{"formula": "trigonal VReS3Se", "sg": "P3m1", "xc": "rVV10", "remark": "without LO-TO splitting", "highest zone-center phonon [cm⁻¹]": 404}
{"formula": "wurtzite GaN", "sg": "P63mc", "xc": "PET-MAD-S 1.6 (machine-learned potential)", "remark": "without LO-TO splitting", "highest zone-center phonon [cm⁻¹]": 682, "observed": "highest zone-centre phonon 692 cm⁻¹ (300 K, inelastic x-ray scattering)"}